Calculated properties

trigonal B1 P2 Sb1 (P3m1) by PET-OMat-S (machine-learned potential) (remark: without LO-TO splitting) → highest optical phonon frequency at Γ 635 1/cm
YRh3C (Pm-3m), +3% uniaxial strain along [111], other dimensions held by LDA (remark: without LO-TO splitting) → highest optical phonon frequency at Γ 387 1/cm
orthorhombic Mo1 Si6 W2 (C222) by PET-OMat-S (machine-learned potential) (remark: without LO-TO splitting) → highest optical phonon frequency at Γ 414 1/cm
Ca2Cd3As3 (P4mm) by SevenNet-0 (machine-learned potential) (remark: doubtful: it relaxed to a cell whose proportions differ from the given one's by over 8%; without LO-TO splitting) → highest optical phonon frequency at Γ 179 1/cm
MgZnSe2 (P3m1), -1% uniaxial strain along [1-100] by PBE (remark: without LO-TO splitting) → highest optical phonon frequency at Γ 284 1/cm
monoclinic B1 In3 Sb4 (Pm) by PET-OMat-S (machine-learned potential) (remark: without LO-TO splitting) → highest optical phonon frequency at Γ 495 1/cm
tetragonal Pb1 S1 Sn1 Te1 (P4/mmm) by PET-OMat-S (machine-learned potential) (remark: without LO-TO splitting) → highest optical phonon frequency at Γ 94 1/cm
orthorhombic Pb1 S2 Sn1 (Pmm2) by CHGNet 0.3.0 (machine-learned potential) (remark: doubtful; without LO-TO splitting) → highest optical phonon frequency at Γ 110 1/cm
orthorhombic Ca2 Ni3 O6 Sr1 (Cmmm) by MACE-MPA-0 (machine-learned potential) (remark: without LO-TO splitting) → highest optical phonon frequency at Γ 416 1/cm
RhPt (R-3m), +0.8% biaxial strain in the (0001) plane by PET-MAD-S 1.6 (machine-learned potential) (remark: without LO-TO splitting) → highest optical phonon frequency at Γ 228 1/cm
tetragonal Cr1 N2 Zr1 (P4/mmm), on the lattice of ZrTiN2 by PBEsol (remark: without LO-TO splitting) → highest optical phonon frequency at Γ 564 1/cm
cubic Cd1 Sn1 Zn2 (F4̄3m) by MACE-MPA-0 (machine-learned potential) (remark: without LO-TO splitting) → highest optical phonon frequency at Γ 94 1/cm
L10 PtZn, +1% biaxial strain in the (001) plane by PBE (remark: without LO-TO splitting) → highest optical phonon frequency at Γ 188 1/cm
alpha-Mg₃Sb₂ by PET-MAD-S 1.6 (machine-learned potential) (remark: without LO-TO splitting) → highest optical phonon frequency at Γ 250 1/cm
orthorhombic Li2 O3 Ti1 (Immm), +2.25% shear strain between [001] and [100] by PBEsol (remark: without LO-TO splitting) → highest optical phonon frequency at Γ 619 1/cm
orthorhombic As1 Mg3 P1 (Pmm2) by r2SCAN (remark: without LO-TO splitting) → highest optical phonon frequency at Γ 377 1/cm
NiAs-type PtSn by MACE-MPA-0 (machine-learned potential) (remark: without LO-TO splitting) → highest optical phonon frequency at Γ 162 1/cm
orthorhombic In1 N6 Sc5 (Cmmm) by SevenNet-l3i5 (machine-learned potential) (remark: without LO-TO splitting) → highest optical phonon frequency at Γ 592 1/cm
HfZrN2 (P4/mmm) by PBE (remark: without LO-TO splitting) → highest optical phonon frequency at Γ 502 1/cm
rhombohedral Al1 As1 In1 P1 (R3m) by PBEsol (remark: without LO-TO splitting) → highest optical phonon frequency at Γ 377 1/cm
hexagonal Mo1 P1 (P6̄m2), +1.2% biaxial strain in the (0001) plane by PBE (remark: without LO-TO splitting) → highest optical phonon frequency at Γ 393 1/cm [lab value: unstrained Mo1 P1 (P-6m2): highest zone-centre phonon = 409 cm⁻¹ (single crystal, Raman at room temperature)]
tetragonal Pd2 Pt1 (I4/mmm), on the lattice of PtNi2 by PBE (remark: without LO-TO splitting) → highest optical phonon frequency at Γ 300 1/cm
monoclinic Ge1 O7 Si1 Y2 (Cm) by MACE-MPA-0 (machine-learned potential) (remark: without LO-TO splitting) → highest optical phonon frequency at Γ 957 1/cm
tetragonal C1 Ge1 Si2 (P4̄m2) by r2SCAN (remark: without LO-TO splitting) → highest optical phonon frequency at Γ 620 1/cm